Calculated properties

CsCl-type MgTb was studied in MS-PBEl, where its DOS near E_F (about ±0.2 eV) equals 3.662 states/eV per atom, its mean magnitude of the group velocity on the Fermi surface equals 0.884 10⁵ m/s, its spin polarisation near the Fermi level equals -73.49 % and its largest single-site spin moment (m_max) equals 5.862 Bohr magnetons. Experimentally, it has an ordered moment of 7.34 μB (for Tb, 4.2 K, neutron diffraction).